r2SCAN run on Fe2Co2Ga (R-3m) finished: volume = 11.7 Å³ per atom
r²SCAN+rVV10 run on Be2Mg3Se2Te3 (R3m) finished: volume = 26.1 Å³ per atom
r2SCAN run on MgCd2Hg2S5 (R3m), at 4 GPa finished: volume = 23.7 Å³ per atom
rev-vdW-DF2 run on HfPdS6Zr (P1), ε_biax = -1% in the (010) plane finished: volume = 20.2 Å³ per atom
r2SCAN run on ordered CdS0.5Te0.5 (R3m) finished: volume = 30.2 Å³ per atom
r²SCAN+D3(BJ) run on C30H36Br2N2O4 (P-1), at p = 1 GPa finished: volume = 8.6 Å³ per atom [experiment: C30H36Br2N2O4 (P-1) at ambient pressure: volume 9.52 Å³/atom (153 K, diffraction)]
MACE-MPA-0 (machine-learned potential) run on Al2Bi3O9Ti (P-3m1) finished: volume = 11.5 Å³ per atom
r2SCAN run on CoGa5U (P4/mmm), ε_biax = +0.5% in the (001) plane finished: volume = 16.8 Å³ per atom [experiment: unstrained CoGa5U (P4/mmm): volume 17.21 Å³/atom (diffraction)]
r²SCAN+rVV10 run on Sc2Si4O11 (P-1), at 1.5 GPa finished: volume = 13.9 Å³ per atom
r2SCAN run on AuGeMgZn2 (I4mm) finished: volume = 17.6 Å³ per atom
PBEsol run on L12 FeNi3 (Pm-3m), ε_biax = +1.5% in the (111) plane finished: volume = 10.8 Å³ per atom [experiment: unstrained FeNi3 (Pm-3m): volume 11.14 Å³/atom (diffraction)]
PBEsol run on HfZrNb2O8 (Cm) finished: volume = 13.1 Å³ per atom
PBEsol run on orthorhombic calcium zirconium oxide finished: volume = 12.8 Å³ per atom [experiment: volume 12.87 Å³/atom (diffraction)]
PET-OMAD-S+D3(BJ) (machine-learned potential) run on C8H14O4 (P1), at 2 GPa finished: volume = 7.0 Å³ per atom [experiment: C8H14O4 (P1) at ambient pressure: volume 8.53 Å³/atom (296 K, diffraction)]
r2SCAN run on BeMgSe4Zn2 (Fmm2) finished: volume = 22.0 Å³ per atom
PBEsol run on Sr2Ni4CuSb3 (P-4m2) finished: volume = 18.9 Å³ per atom